{"formula": "TiP-type ZrAs", "case": "+1.2% (0001) biaxial strain", "xc": "PBE", "density of electronic states g(E) within roughly 0.2 eV on either side of the Fermi level [states/eV per atom]": 0.321}
{"formula": "rutile-type IrO2", "case": "at 3 GPa", "xc": "LDA", "density of electronic states g(E) within roughly 0.2 eV on either side of the Fermi level [states/eV per atom]": 0.445}
{"formula": "cubic LaH2", "case": "+0.5% (001) biaxial strain", "experiment": "LaH2 (Fm-3m): plasma energy = 3.88 eV (film, ellipsometry)", "xc": "r²SCAN", "density of electronic states g(E) within roughly 0.2 eV on either side of the Fermi level [states/eV per atom]": 0.306, "avg. Fermi velocity v_F [10⁵ m/s]": 5.315, "direction-averaged Drude plasma frequency [eV]": 3.958, "free-carrier plasma energy in the ab plane [eV]": 3.936, "bare c-axis plasma frequency ω_p,c [eV]": 4.001, "(ρλ)_avg over directions [10⁻¹⁶ Ω m²]": 17.40}
{"formula": "alpha-NiS", "sg": "P63/mmc", "case": "-0.8% uniaxial strain along [1-100]", "xc": "PBEsol", "density of electronic states g(E) within roughly 0.2 eV on either side of the Fermi level [states/eV per atom]": 0.620, "direction-averaged Drude plasma frequency [eV]": 4.685, "(ρλ)_avg over directions [10⁻¹⁶ Ω m²]": 10.21, "total energy per atom referenced to zero strain [meV/atom]": 0.192, "uniaxial stress (tension positive) [GPa]": -0.661}
{"formula": "hcp Sc", "xc": "revPBE", "density of electronic states g(E) within roughly 0.2 eV on either side of the Fermi level [states/eV per atom]": 2.077}
{"formula": "A7 Sb", "case": "+1% [1-100] uniaxial strain, lateral dimensions fixed", "xc": "PBE+D3(BJ)", "remark": "doubtful", "density of electronic states g(E) within roughly 0.2 eV on either side of the Fermi level [states/eV per atom]": 0.084}
{"formula": "W2CoB2", "sg": "Immm", "xc": "LDA", "density of electronic states g(E) within roughly 0.2 eV on either side of the Fermi level [states/eV per atom]": 0.472}
{"formula": "Ru2GeSi", "sg": "P4/mmm", "xc": "PBE", "remark": "doubtful", "density of electronic states g(E) within roughly 0.2 eV on either side of the Fermi level [states/eV per atom]": 0.171}
{"formula": "C15 TaV2", "sg": "Fd-3m, no. 227", "case": "+2% (001) biaxial strain", "xc": "PBE", "density of electronic states g(E) within roughly 0.2 eV on either side of the Fermi level [states/eV per atom]": 1.236}
{"formula": "TaWTiRu", "sg": "F-43m", "xc": "AM05", "density of electronic states g(E) within roughly 0.2 eV on either side of the Fermi level [states/eV per atom]": 0.539, "avg. Fermi velocity v_F [10⁵ m/s]": 4.753}
{"formula": "TaAlRu2", "sg": "P4/mmm, no. 123", "xc": "PBEsol", "density of electronic states g(E) within roughly 0.2 eV on either side of the Fermi level [states/eV per atom]": 0.227, "avg. Fermi velocity v_F [10⁵ m/s]": 4.830, "Voigt–Reuss–Hill shear modulus [GPa]": 129.2, "E_VRH [GPa]": 330.2, "elastic constant C11 [GPa]": 425.4, "elastic constant C12 [GPa]": 160.3}
{"formula": "ZrGa3", "sg": "I4/mmm, no. 139", "case": "in the TiGa3 lattice", "xc": "PBEsol", "density of electronic states g(E) within roughly 0.2 eV on either side of the Fermi level [states/eV per atom]": 0.257, "avg. Fermi velocity v_F [10⁵ m/s]": 7.524, "direction-averaged Drude plasma frequency [eV]": 5.304, "free-carrier plasma energy in the ab plane [eV]": 5.433, "bare c-axis plasma frequency ω_p,c [eV]": 5.037, "(ρλ)_avg over directions [10⁻¹⁶ Ω m²]": 14.47}